Simulation summary

With DFT-r2SCAN, we obtain for CaZn₂Sb₂ (P3̄m1) a mean atomic volume of 25.5 Å^3/atom. In experiments on it, the volume is 25.50 Å³/atom (diffraction). Calculations on CdZnSn₂As₄ (I4̄) with r2SCAN+rVV10 yield a mean atomic volume of 26.4 Å^3/atom. With DFT-PBEsol, we obtain for ZrTi₃N₄ (Cmmm) a mean atomic volume of 9.9 Å^3/atom. With r2SCAN+rVV10, we obtain for paralaurionite (lead hydroxychloride) a mean atomic volume of 17.3 Å^3/atom. Experiment gives Pb(OH)Cl (C2/m) a volume of 17.49 Å³/atom (diffraction). With DFT-r2SCAN, we obtain for Fe₃Sn₇ (Im3̄m) a mean atomic volume of 21.0 Å^3/atom. With DFT-r2SCAN, we obtain for Sc4Se3S (Cmmm) a mean atomic volume of 19.7 Å^3/atom. With DFT-PBEsol, we obtain for NbWB (Cmcm) a mean atomic volume of 12.7 Å^3/atom. With r2SCAN+rVV10, we obtain for cubic BaNbO₃ a mean atomic volume of 13.7 Å^3/atom. In the lab, it shows a volume of 13.18 Å³/atom (diffraction). Calculations on Cs3BAs2 (C2/c) with DFT-HSE06 yield a mean atomic volume of 40.1 Å^3/atom. With r2SCAN+U, we obtain for Ni₁₁NbO₈(BO₃)₄ (C2/c) a mean atomic volume of 9.4 Å^3/atom. Calculations on Li₂V₄O₁₁ (C2/m) with r2SCAN+D4 yield a mean atomic volume of 11.1 Å^3/atom. Calculations on YIn₃S₆ (P2₁/m) with r2SCAN+rVV10 yield a mean atomic volume of 21.4 Å^3/atom. With r2SCAN+rVV10, we obtain for rock-salt tin antimonide (Fm3̄m) a mean atomic volume of 28.4 Å^3/atom. Experimentally, it has a volume of 28.79 Å³/atom (diffraction). With r2SCAN+U, we obtain for huntite-type neodymium ferroborate a mean atomic volume of 10.2 Å^3/atom. Experimentally, it has a volume of 10.07 Å³/atom (diffraction). With DFT-r2SCAN, we obtain for TlGaO2 (Ima2) a mean atomic volume of 15.7 Å^3/atom. With DFT-r2SCAN, we obtain for SrGeSe₂ (Pmc2₁) a mean atomic volume of 26.4 Å^3/atom. With DFT-r2SCAN, we obtain for Ni₃InGe₂ (P6/mmm) a mean atomic volume of 14.7 Å^3/atom. Calculations on Au₈GeS₆ (Pna2₁) with DFT-r2SCAN yield a mean atomic volume of 23.1 Å^3/atom. Calculations on Er₅Ir₂O₁₂ (C2/m) with DFT-r2SCAN yield a mean atomic volume of 12.8 Å^3/atom. With DFT-r2SCAN, we obtain for ErFe₂Al (Pmma) a mean atomic volume of 16.9 Å^3/atom. With r2SCAN+rVV10, we obtain for TaV₄H₄ (I4/m) a mean atomic volume of 8.8 Å^3/atom. Calculations on ZrRhGa (P6̄2m) with DFT-r2SCAN yield a mean atomic volume of 16.9 Å^3/atom. With r2SCAN+U+rVV10, we obtain for Na₃Mn₂Cl₈ (C2/m) a mean atomic volume of 23.1 Å^3/atom. With r2SCAN+rVV10, we obtain for Cd8Te7Se (F-43m) a mean atomic volume of 33.8 Å^3/atom.